First-principles data

Ruddlesden-Popper strontium orthotitanate (I4/mmm), uniaxial strain ∥ [110]: +3%; GLLB-SC; theoretical band-gap energy: 4.0 eV [lab value: unstrained Sr2TiO4 (I4/mmm): band gap = 3.52 eV (powder, 295 K, diffuse reflectance)]
B1 Ga1 O4 Sn1 (Pnma); HSE06; theoretical band-gap energy: 3.9 eV